formula & symmetry & system & experiment & method & result \\
\hline
Y$_6$Pd$_2$C(011) surface & #14 & - & - & the study of adsorption in HSE06 (starting from r2SCAN's structures) & E$_{ads}$ of CO (HSE06) -2.59 eV \\
FeCoNi$_3$(151) surface & #63 & - & - & DFT-r2SCAN & r²SCAN ΔE$_{ads}$(H) -0.624 eV \\
CaPt4Ga2 & P42/mnm & (301) surface & - & DFT-r2SCAN & specific surface energy 1.4 J/m2 \\
Pr$_5$Eu(010) surface & #65 & - & - & DFT-r2SCAN & specific surface energy 0.7 J/m2 \\
SrZnGe$_2$ & #11 & - & - & r2SCAN+rVV10 & ΔH$_f$ -0.5 eV atom⁻¹ \\
Fe6Co & R-3m & (11-26) surface & - & DFT-r2SCAN & work function 3.9 eV \\
C-type Dy$_2$O$_3$ & - & - & volume 15.01 Å³/atom (diffraction) & DFT-r2SCAN & V/N 15 Å3/atom \\
NaFeTi$_3$O$_8$(010) surface & #8 & - & - & DFT-r2SCAN & ΔE$_{ads}$ of undissociated CH$_4$ at the r²SCAN level -0.18 eV \\
KGeTaO$_5$ & #15 & - & - & DFT-HSE06 & magnetic moment per atom 0.0 μ_B/atom \\
K2ZrI6 & R-3 & - & - & r2SCAN+rVV10 & V/N 41 Å3/atom \\
IrSi$_3$P$_3$ & #1 & - & - & r2SCAN+rVV10 & V/N 17 Å3/atom \\
Ti$_2$NbSn & #63 & - & - & DFT-r2SCAN & ΔH$_f$ -0.4 eV atom⁻¹ \\
Y$_3$N$_2$(001) surface & #12 & - & - & r2SCAN+rVV10 & specific surface energy 1.8 J/m2 \\
TiMoAs$_2$(110) surface & #26 & sites: 2 & - & RPA, on RPBE's structures & adsorption energy of CO in the random phase approximation -1.28 eV \\
Pu$_2$Sn(10$\bar{1}$2) surface & #194 & - & - & DFT-r2SCAN & work function 3.4 eV \\
TiCoRuGa & F-43m & (110) surface & - & RPBE & RPBE E$_{ad}$(OH) -0.81 eV; Cl adsorption energy (RPBE) -1.65 eV; Cl adsorption energy minus OH adsorption energy (RPBE) -0.836 eV \\